Calculated properties

Formula & Space group & Case & Functional & Remark & Maximum zone-center phonon frequency (no LO-TO splitting) [cm⁻¹] & experimental value \\
\hline
Sb₃O₄I & P4/mmm, No. 123 & - & DFT-PBEsol & without LO-TO splitting & 489 & - \\
HfNb2N & P4/nmm & - & PET-MAD-S 1.6 (machine-learned potential) & without LO-TO splitting & 548 & - \\
Mg₂Ba₃As₄ & C2/m, No. 12 & 3 GPa & PET-OMAD-S+D3(BJ) (machine-learned potential) & without LO-TO splitting & 293 & - \\
Ga₄BNP₄ & R3m, No. 160 & - & DFT-PBEsol & without LO-TO splitting & 714 & - \\
YEu₄Ba & P4/mmm, No. 123 & in the BaEu₄Ca lattice & DFT-PBEsol & without LO-TO splitting & 103 & - \\
Cr₃Ta₄ & I4/mmm, No. 139 & - & MACE-MPA-0 (machine-learned potential) & without LO-TO splitting & 262 & - \\
chalcopyrite zinc silicon nitride & - & 15 GPa & DFT (r2SCAN) & without LO-TO splitting & 963 & - \\
WBaF₆ & Fm3̄m, No. 225 & -2% strain applied along the [001] axis & DFT (r2SCAN) & without LO-TO splitting & 644 & - \\
CoMn₂Ge & F4̄3m, No. 216 & -1.5% strain applied along the [001] axis & DFT (r2SCAN) & without LO-TO splitting & 273 & - \\
Pt₃CaB & P4mm, No. 99 & - & SevenNet-l3i5 (machine-learned potential) & without LO-TO splitting & 619 & - \\
ZrMg₃ & P4/mmm, No. 123 & - & DFT-PBEsol & without LO-TO splitting & 261 & - \\
Cs2Rb3H5 & C2/m & - & DFT-PBEsol & without LO-TO splitting & 817 & - \\
Au₃Na₂KSbP & R3m, No. 160 & biaxial ε_∥ = +1.6%, (0001) plane & DFT (r2SCAN) & without LO-TO splitting & 331 & - \\
ordered Mg₀.₂₅Cd₀.₅Zn₀.₂₅O & Pmm2, No. 25 & - & PET-MAD-S 1.6+D3(BJ) (machine-learned potential) & without LO-TO splitting & 536 & - \\
VSi & P2₁3, No. 198 & - & DFT (r2SCAN) & without LO-TO splitting & 475 & - \\
HgCu₂GeTe₂SSe & Cm, No. 8 & uniaxially strained by +2.4% along [001], zero transverse strain & DFT (r2SCAN) & without LO-TO splitting & 302 & - \\
AgGaS2 & R-3m & - & DFT-PBEsol & without LO-TO splitting & 402 & AgGaS2 (I-42d): highest zone-centre phonon = 368 cm⁻¹ (a transverse E mode) \\
Ag₂PbSe₂ & P3̄m1, No. 164 & - & DFT (r2SCAN) & without LO-TO splitting & 162 & - \\
SnAu₂ & I4/mmm, No. 139 & - & PET-OMAD-S (machine-learned potential) & without LO-TO splitting & 129 & - \\
ordered Sn₀.₈₇₅Si₀.₁₂₅ & I4̄2m, No. 121 & - & GFN1-xTB (tight binding) & doubtful; without LO-TO splitting & 435 & - \\
sodium aluminum dioxide (NaAlO₂) & I4̄2d, No. 122 & - & MACE-MPA-0+D3(BJ) (machine-learned potential) & without LO-TO splitting & 797 & - \\
Hg₅PbSe₂Te₄ & Cm, No. 8 & 2 GPa & DFT-PBEsol & without LO-TO splitting & 188 & - \\
Al₂Ga₃N₃Sb₂ & R3m, No. 160 & - & PET-OMAD-S (machine-learned potential) & without LO-TO splitting & 710 & - \\
ordered In₀.₂Ga₀.₆Al₀.₂As & R3m, No. 160 & - & SevenNet-l3i5 (machine-learned potential) & without LO-TO splitting & 336 & - \\
ordered Ba₀.₅Sr₀.₅O₂ & Cmmm, No. 65 & biaxial ε_∥ = +1%, (100) plane & DFT (r2SCAN) & without LO-TO splitting & 918 & - \\
B7P2Bi3Sb2 & R3m & at 7.5 GPa & DFT-PBEsol & without LO-TO splitting & 796 & - \\
ordered HfS₁.₅Te₀.₅ & P3m1, No. 156 & - & r2SCAN+D3(BJ) & without LO-TO splitting & 320 & - \\
Ni7Al & I4/mmm & +0.75% biaxial strain in the (100) plane & PET-OMat-S (machine-learned potential) & without LO-TO splitting & 331 & - \\
AlNbTaTi & F4̄3m, No. 216 & - & DFT-PBEsol & without LO-TO splitting & 309 & - \\
Ga₃BP₄ & P4̄m2, No. 115 & biaxial ε_∥ = +0.75%, (001) plane & DFT (LDA) & without LO-TO splitting & 632 & - \\
GeSi6C & R3m & +2.4% uniaxial strain along [1-100] & DFT-PBEsol & without LO-TO splitting & 733 & - \\
MgSnP2O8 & C2/m & -1.5% biaxial strain in the (100) plane & DFT (r2SCAN) & without LO-TO splitting & 1256 & - \\